Q: What does r2SCAN give for Ba5Pd6 (010) (Cmmm)?
A: The r2SCAN-calculated hydrogen adsorption energy ΔE_H is -0.56 eV, the r2SCAN-calculated oxygen adsorption energy ΔE_O is -0.71 eV and the r2SCAN adsorption energy of H relative to that of O is 0.15 eV.

Q: What does r2SCAN+rVV10 give for NaAlSe2 (I4/mcm)?
A: The B0 is 35 GPa.

Task: estimate the r2SCAN result for Ca7ZnZr12O32 (Cm).
Answer: magnetization M 0.00 μB/atom

Q: What does r2SCAN give for Ca7CuZn24O32 (1-11) (P1)?
A: The γ_surf is 0.84 J/m^2.

Q: What does r2SCAN give for Zn2VN3 (Cmc21)?
A: The mean atomic volume is 11.5 Å^3/atom.

Task: estimate the RPBE result for WAl (001) (P4/nmm) (remark: on (001), nearest to W).
Answer: RPBE activation energy for H2 dissociation from the gas phase 1.17 eV and RPBE energy of the H2 dissociation transition state relative to the gas-phase molecule and clean surface 1.17 eV

Q: What does rev-vdW-DF2 give for InSbSe3 (R3m)?
A: The calculated band gap is 0.38 eV.
Experiment gives InSbSe3 (Pnma) a band gap of 0.92 eV (optical measurement).

Q: What does r2SCAN give for Ba8Sr7MoO4(O2)14 (P1)?
A: The mean atomic volume is 16.2 Å^3/atom.

Q: What does r2SCAN give for Mn5Pd10In4Sb (R-3m)?
A: The largest atomic magnetic moment is 4.22 μB, the volume magnetization μ0M is 0.79 T, the magnitude of the spin polarisation P at the Fermi energy is 16 % and the energy gain of the FM state over the most stable alternative spin configuration is 12 meV per magnetic atom.

Q: What does r2SCAN give for Zr36Co (P-6m2) (non-spin-polarized)?
A: The formation enthalpy is 0.05 eV per atom.

Task: estimate the r2SCAN result for Ca7Sn16WO32 (P1).
Answer: magnetization M 0.00 μB/atom

Q: What does r2SCAN give for a neutral O vacancy in Cu2GaAlO4 (P-3m1)?
A: The M_tot(with vacancy) − M_tot(pristine) is 0.00 μB.

Task: estimate the r2SCAN+rVV10 result for AuSi (100) (Pnma).
Answer: γ_surf 0.97 J/m^2

Task: estimate the r2SCAN result for Li3Ni4Al2 (P-3m1).
Answer: shear modulus G 63 GPa and E 156 GPa

Task: estimate the r2SCAN result for the (100) surface of AgAlO2 (Pna21).
Answer: γ_surf 1.28 J/m^2

Q: What does r2SCAN+rVV10 give for SnGeS4 (001) (I-4) (remark: perhaps lowered by a distortion)?
A: The γ_surf is 0.57 J/m^2.

Q: What does HSE06 give for Cu16NbP15N32 (I-4)?
A: The mean atomic volume is 9.8 Å^3/atom.

Q: What does r2SCAN give for MgZn3Te4 (P-43m)?
A: The B0 is 46 GPa.

Task: estimate the r2SCAN result for the (0001) surface of Y7In8GaTe16 (R-3m) (remark: perhaps lowered by a distortion).
Answer: γ_surf 0.25 J/m^2

Q: What does r2SCAN give for Cr3GaC2 (P63/mmc)?
A: The shear modulus G is 66 GPa and the E is 172 GPa.

Task: estimate the r2SCAN result for Y2NiIr3 (R-3m).
Answer: formation enthalpy -0.79 eV per atom

Q: What does r2SCAN give for Nb5Ge (100) (Cmmm)?
A: The γ_surf is 2.18 J/m^2.

Task: estimate the r2SCAN result for Ca2Pt7AlP3 (I-4m2).
Answer: B0 167 GPa

Task: estimate the HSE06 result for TmAuW2O8 (Pmmn) (non-spin-polarized) (remark: 4f levels left out).
Answer: calculated direct band gap 4.57 eV

Q: What does r2SCAN give for ThCo2Ni3 (Cmmm)?
A: The mean atomic volume is 13.9 Å^3/atom.

Q: What does r2SCAN give for Y7ScZr8N16 (P-1)?
A: The mean atomic volume is 13.0 Å^3/atom.

Task: estimate the the study of a defect (r2SCAN, along one configuration coordinate) result for Sn substituting for Sb in Zr3Pt3Sb4 (I-43d).
Answer: Huang-Rhys factor of the defect 6.5 and room-temperature linewidth of the acceptor emission band 0.19 eV

Q: What does phonons alone in r2SCAN, at 300 K give for NbGeSb (P4/nmm)?
A: The mean free path of conduction electrons at 300 K with the r2SCAN meta-GGA is 13.4 nm.

Q: What does the study of a defect (r2SCAN+rVV10, against HSE06's band edges) give for interstitial F in AlS (R3m)?
A: The defect formation energy for a midgap Fermi level, minimized over the allowed atomic chemical potentials is 0.22 eV and the energy to form the interstitial from its elemental reservoir at a mid-gap Fermi level is -4.99 eV.

Task: estimate the r2SCAN result for a neutral N vacancy in ScZr4N5 (C2/m).
Answer: M_tot(with vacancy) − M_tot(pristine) 0.00 μB

Task: estimate the r2SCAN result for RaCu2GeS4 (P3121).
Answer: me* 0.22 m_0

Task: estimate the r2SCAN+rVV10 result for luzonite-type InGa3As4.
Answer: formation enthalpy -0.40 eV per atom